Computed values

AuBi3 [Pm-3m]
functional: PBEsol
cell volume per atom: 26.8 Å3/atom

ZrW3TiC5 [R3m], at 3 GPa
functional: optB88-vdW
average DOS within approximately ±0.2 eV of the Fermi level: 0.438 states/eV per atom

ZrN [P63/mmc], -0.5% uniaxial strain along [0001]
functional: PBEsol
cell volume per atom: 12.2 Å3/atom
experiment: unstrained ZrN (Fm-3m): volume 11.99 Å³/atom (diffraction)

Pb5SSe4 [R-3m, rhombohedral]
functional: LDA
computed electronic band gap: 0.15 eV

O4SnW [P4/mmm, tetragonal], -2.4% biaxial strain in the (110) plane
functional: PET-OMAD-S (machine-learned potential)
energy difference ΔE with respect to the unstrained lattice: 20.44 meV per atom
average in-plane stress (σxx + σyy)/2 (tensile > 0): -13.48 GPa

AlGaSb2 [R3m, rhombohedral]
functional: vdW-DF-C09
bulk elastic modulus: 53 GPa

AlBi2O6Sc [R3, rhombohedral]
functional: PBEsol
θD^el: 384.5 K

Sc4C3 [R-3m]
functional: HSE06
remark: doubtful: the step to a band edge, which was taken from another method's bands, may not hold here
computed smallest valence-to-conduction band gap at the same k-point: 0.865 eV